Calculated properties

Task: estimate the MACE-MPA-0 (machine-learned potential) result for Sc6RuS2 (space group P-62m).
Answer: ΔEf -0.88 eV atom⁻¹

Task: estimate the r2SCAN meta-GGA result for C54 Al2Ru.
Answer: ΔEf -0.77 eV atom⁻¹

Q: What does BLYP give for ZrIrCo4 (space group F-43m) (remark: doubtful: it includes the strain energy of another functional's geometry)?
A: The ΔEf is -0.24 eV atom⁻¹.

Task: estimate the BEEF-vdW result for CdRu3Ta8 (space group P4/mmm).
Answer: ΔEf -0.10 eV atom⁻¹

Task: estimate the r2SCAN meta-GGA result for Y3Co2Zn (space group P4/mmm).
Answer: ΔEf -0.23 eV atom⁻¹

Q: What does MACE-MPA-0 (machine-learned potential) give for AuCsS2 (space group Cmcm)?
A: The ΔEf is -0.61 eV atom⁻¹.

Q: What does GGA-PBEsol give for Hg3Be4S6Se (space group R3m)?
A: The ΔEf is -0.54 eV atom⁻¹.

Q: What does r²SCAN+rVV10 give for niobium monoxide (space group P4/nmm) (remark: doubtful: it includes the strain energy of another functional's geometry)?
A: The ΔEf is -1.90 eV atom⁻¹.
Measurements on NbO (Pm-3m) find a formation enthalpy of -406 kJ/mol (298 K).

Q: What does PET-MAD-S 1.6 (machine-learned potential) give for Ba4SnH10 (space group I4/m)?
A: The ΔEf is -0.34 eV atom⁻¹.

Task: estimate the PET-OMat-S (machine-learned potential) result for Zr4IrPdP2 (space group Pm).
Answer: ΔEf -1.04 eV atom⁻¹

Task: estimate the rMS-RPBEl result for TaLaSrBaO6 (space group Cm) (remark: doubtful: it includes the strain energy of another functional's geometry).
Answer: ΔEf -2.95 eV atom⁻¹

Q: What does GGA-PBEsol give for Sn2CoCu4Ag (space group Pmm2)?
A: The ΔEf is 0.05 eV atom⁻¹.

Task: estimate the r2SCAN meta-GGA result for Cu3Au (space group Pmm2).
Answer: ΔEf 0.01 eV atom⁻¹
In experiments on Cu3Au (Pm-3m), the formation enthalpy is -29 kJ/mol, or -0.074 eV/atom (320 K).

Task: estimate the GGA-PBEsol result for AgCoLa2 (space group R-3m).
Answer: ΔEf -0.06 eV atom⁻¹

Task: estimate the MS-B86bl result for AlNiIrCu (space group Pmmm).
Answer: ΔEf -0.40 eV atom⁻¹

Task: estimate the r2SCAN meta-GGA result for ZrSc2Pt3In3 (space group Amm2).
Answer: ΔEf -1.01 eV atom⁻¹

Q: What does HSE06 hybrid DFT give for SnIn6Ag (space group P4/mmm)?
A: The ΔEf is 0.04 eV atom⁻¹.

Q: What does rev-vdW-DF2 give for ZrGe2S3Se3 (space group Cm)?
A: The ΔEf is -0.59 eV atom⁻¹.

Task: estimate the r²SCAN+D3(BJ) result for SnNbZrS6 (space group P-31c).
Answer: ΔEf -1.16 eV atom⁻¹

Q: What does rev-vdW-DF2 give for Sn4Ru (space group P3_121) (remark: doubtful: it includes the strain energy of another functional's geometry)?
A: The ΔEf is -0.14 eV atom⁻¹.

Task: estimate the rVV10 result for C4O2S4 (space group P21/c).
Answer: ΔEf -0.26 eV atom⁻¹

Task: estimate the GGA-PBEsol result for Ag2HgSnS2Se2 (space group Cm).
Answer: ΔEf -0.22 eV atom⁻¹

Q: What does HSE06 hybrid DFT give for CrZn2O4 (space group C2/c)?
A: The ΔEf is -1.59 eV atom⁻¹.

Task: estimate the GGA-PBEsol result for LiC2Se2 (space group C2/m).
Answer: ΔEf 0.14 eV atom⁻¹

Task: estimate the GGA-PBEsol result for Ni3TiGe2 (space group P6_3/mmc).
Answer: ΔEf -0.51 eV atom⁻¹

Task: estimate the HSE06 hybrid DFT result for Sn7Nb10 (space group P-31m).
Answer: ΔEf -0.17 eV atom⁻¹

Task: estimate the MS2 result for Ni2IrSi6 (space group I4/mmm) (remark: doubtful: it includes the strain energy of another functional's geometry).
Answer: ΔEf -0.25 eV atom⁻¹

Task: estimate the SOGGA result for Cd6HgS3Se4 (space group R3m) (remark: doubtful: it includes the strain energy of another functional's geometry).
Answer: ΔEf -0.40 eV atom⁻¹

Task: estimate the DFT-LDA result for In3Zn3Ir4 (space group P2/m) (remark: doubtful: it includes the strain energy of another functional's geometry).
Answer: ΔEf -0.05 eV atom⁻¹

Task: estimate the TM result for Hg3Zn3Se4Te2 (space group P3m1) (remark: doubtful: it includes the strain energy of another functional's geometry).
Answer: ΔEf -0.28 eV atom⁻¹

Task: estimate the r2SCAN meta-GGA result for GaFeMnNb (space group P-43m).
Answer: ΔEf -0.14 eV atom⁻¹

Task: estimate the r²SCAN+rVV10 result for WTa3Se8 (space group P-6m2).
Answer: ΔEf -0.83 eV atom⁻¹